Simulation summary

According to WC, the hexagonal rubidium arsenide(0001) surface (film thickness 5.4 Å) has a computed minimum direct band gap of 0.477 eV.
According to PBE+D3, CaCdBr4 (P2/m) has a computed minimum direct band gap of 3.014 eV.
Experiment gives bulk Si3N4 (c (cubic), Fd-3m) a band gap of 4.8 eV. At the PBE+D3(BJ) level, the β-silicon nitride(0001) surface (P6_3/m, #176) (film thickness 5.9 Å) shows a computed minimum direct band gap of 2.269 eV.
According to HSE06@PBE, a two-dimensional structure of ordered InSe0.5S0.5 (Pm, #6) (2L) has a computed minimum direct band gap of 1.954 eV.
Experimentally, BN (hexagonal (h-BN), P63/mmc) has a smallest direct gap of 6.4 eV (film, 300 K, photocurrent spectroscopy). According to HSE06, a sheet of BN (Fmm2) (2 layers) has a computed minimum direct band gap of 5.753 eV.
At the vdW-DF-cx level, BiSnSbSe4 (R3m, #160) shows a computed minimum direct band gap of 0.160 eV.
Experimentally, bulk GeO2 (hexagonal, quartz type, P3121) has a band gap of 6.6 eV. At the PBE0@PBE level, the (0001) surface of alpha-quartz GeO2 (P3121) (5.7 Å film) shows a computed minimum direct band gap of 4.695 eV.
In experiments on CdZn3O4 (alloy, P63mc), the band gap is 2.46 eV (film, near-band-edge luminescence). According to LDA, the (11-20) surface of CdZn3O4 (P3m1) (8.4 Å film) has a computed minimum direct band gap of 0.893 eV.